HSE06, of the electrons alone, at long wavelengths gives BaDy2S4 [Pnma] a double refraction of 0.062 and an index of refraction of 2.302.
r2SCAN predicts that Hf3ZrN [Cm] has a transport spin polarisation Pt (negative for minority spin) of 0.00 %, a minimum plasma frequency over all directions of 1.03 eV, a highest Drude plasma frequency along any direction of 1.94 eV, a ρ0λ of 62.4 10⁻¹⁶ Ω m², a best-axis ρλ product of 37.9 10⁻¹⁶ Ω m² and a resistivity scaling figure of merit ρ0 × λ (worst axis) of 110.3 10⁻¹⁶ Ω m².
r2SCANh gives hexagonal InGaO3 a theoretical Eg^dir of 3.39 eV, a density of 6.78 g/cm^3 and a decomposition energy (negative if stable) of -2 meV/atom. In experiments on InGaO3 (β-Ga2O3 type, C2/m), the band gap is 3.3 eV (approximate).
r2SCAN gives Hf5Bi4 [#193] a modulus of elasticity in shear of 34 GPa and a Young's modulus (Y) of 91 GPa.
r2SCAN gives Na2Bi4O7 [C2/c] a modulus of elasticity in shear of 12 GPa and a Young's modulus (Y) of 28 GPa.
r2SCAN+rVV10 gives ScInS3 [#141] a volume of 23.1 Å³ per atom.
r2SCAN predicts that silver aluminum telluride (AgAlTe2) [#122] has a high-frequency dielectric constant of 7.57, a lowest zone-center optical phonon frequency of 32 cm-1 and a top of the phonon spectrum at Γ with the LO–TO correction applied of 329 cm-1.
r2SCAN with the gap of HSE06, with independent particles predicts that MnIrO4 [#109] has a film extinction coefficient at 365 nm of 1.83 and a film RI at 365 nm of 2.40.
r2SCAN gives Hg4SeS3 [#160] a ΔEf of -0.22 eV atom⁻¹.
r2SCAN gives Ni2Ga [#194] a magnetic moment of 0.00 μB per atom.
HSE06 predicts that barium tellurite (BaTeO3) [#11] has a volume of 18.9 Å³ per atom. Experimentally, it has a volume of 18.76 Å³/atom (diffraction).
r2SCAN gives Ba4Nb14O23 [#65] an rms group velocity of electrons at the Fermi energy of 2.73 10⁵ m/s, an unscreened plasma frequency along a of 1.05 eV, a b-axis plasma energy ħω_p of 1.35 eV and a c-axis plasma frequency of 2.94 eV.
r2SCAN gives a (031) slab of HoTiFe8Co3 [#44] a γ_surf of 2.28 J/m2.
HSE06 gives silver metasilicate (Ag2SiO3) [#19] a volume of 13.7 Å³ per atom. Measurements on it find a volume of 13.35 Å³/atom (diffraction).
G₀W₀@r2SCAN (with r2SCAN's spin-orbit coupling added) gives TlScO2 [#59] a theoretical minimum direct band gap (G0W0+SOC) of 1.24 eV and a theoretical G0W0+SOC direct–fundamental gap difference of 0.01 eV.
r2SCANh predicts that ZrCuSiAs-type LaZnAsO [P4/nmm] has a static εr of 23.0.
HSE06 predicts that CsZr2(AsO4)3 [#167] has a volume of 16.5 Å³ per atom.
r2SCAN predicts that Ge3P4 [#215] has a largest principal value of the r2SCAN BTE lattice thermal conductivity tensor at 300 K of 24.62 W/m·K.
the Boltzmann equation for a metal (on r2SCAN's electron-phonon coupling, with PBEsol's spin-orbit correction) predicts that VW3 [#71] (spin-orbit: if heavy) has an intrinsic (phonon-limited) resistivity ρe-ph at T = 300 K (r²SCAN plus SOC correction, if any) of 5.09 μΩ-cm, a phonon-limited electrical resistivity at 300 K in the lowest-resistivity direction of 4.76 μΩ-cm, a ratio of the resistivity along the least conductive direction to that along the most conductive of 1.17, a conduction-electron mean free path at 300 K calculated with r2SCAN plus any correction for spin-orbit interaction of 22.7 nm, a Drude relaxation time at 300 K (r2SCAN, with any spin-orbit correction) of 25.3 fs and a r2SCAN resistivity of a square wire of width 8 nm at 300 K, including any spin-orbit correction of 18.1 μΩ-cm.
Eliashberg theory (on r2SCAN's linear response, with PBEsol's spin-orbit correction) gives Ti3OsB4 [#47] a r2SCAN electronic specific heat coefficient γ, including any spin-orbit correction of 4.09 mJ/(mol K²), an anisotropic Migdal–Eliashberg critical temperature Tc (r²SCAN, SOC-corrected where applicable) of 0.0 K, an electron-phonon coupling constant λ of 0.19, an isotropic Eliashberg Tc of 0.0 K, an electron–phonon coupling constant times mean square phonon energy (r2SCAN, including any spin–orbit correction) of 520 meV² and an α²F-weighted log-average phonon energy from r2SCAN, including any correction for SOC of 41.4 meV.
Boltzmann equation in r2SCAN+rVV10 gives zirconium molybdate (ZrMo2O8) [#12] a Wigner coherence term as a fraction of the total lattice thermal conductivity at 300 K (r2SCAN, Boltzmann transport) of 20.05 %, a κL,max/κL,min at 300 K (r2SCAN, BTE) of 1.88, a minimum principal component of κph(300 K) from the BTE at the r²SCAN level of 1.51 W/m·K, a ⟨Γ/ω⟩ (phonon BTE, r2SCAN, 300 K) of 4.91 % and an isotropically averaged lattice contribution to the thermal conductivity at 300 K (vdW-corrected r2SCAN) of 2.15 W/m·K.
HSE06, with r2SCAN's spin-orbit correction and a shift set by hand gives TeSO5 [#2] (wavelength: 248, thickness: 2000, diameter: 80, bias: 5, gap: HSE06, bands: semilocal, shift: 0.38) (remark: with an input set by hand) a theoretical photodiode Eg of 4.95 eV.
HSE06 gives zinc cyanamide (ZnCN2) [#122] a HSE06 minimum same-k energy spacing from the lowest conduction band to the next near the conduction band minimum (up to 5 eV) of 0.82 eV.
r2SCAN+U gives VMo2O6 [P42/mnm] a volume of 11.0 Å³ per atom.
r2SCAN predicts that Sb2Se2S [#166] has a modulus of elasticity in shear of 16 GPa and a Young's modulus (Y) of 40 GPa.
Ziman's formula (on r2SCAN's electron-phonon coupling, with PBEsol's spin-orbit correction) gives LuHfN2 [R-3m] a temperature coefficient of the phonon-limited resistivity at 300 K (r2SCAN, with any spin-orbit correction) of 0.452 % per K.
r2SCAN predicts that CaPd2As2 [#139] has a magnetic moment of 0.00 μB per atom.
r2SCAN predicts that MgSn2O5 [#63] has a B0 of 153 GPa.
r2SCAN+rVV10 predicts that a (11-1) slab of Ag2HgSnTe3S [#8] has a γ_surf of 0.40 J/m2.
r2SCAN predicts that a (103) slab of LuPt2Si2 [#139] has a γ_surf of 1.20 J/m2.
r2SCAN predicts that Cu2ZnSiSe2S2 [#31] has a maximum thickness-extensional electromechanical coupling k_t² of 0.3 %, a maximum longitudinal piezoelectric coefficient d33 of 1.6 pC/N, a piezoelectric coefficient e33 along the direction of its maximum of 0.20 C/m², a maximum effective transverse piezoelectric coefficient e31,f of 0.09 C/m², a piezoelectric voltage coefficient g33 along the direction of its maximum of 17.6 mV m/N and a largest ratio of the squared effective piezoelectric coefficient e31,f to the absolute permittivity of 0.1 GPa.
r2SCAN gives Ra3MoO6 [#225] a density of 7.90 g/cm^3 and a cohesive energy Ec of 5.31 eV atom⁻¹.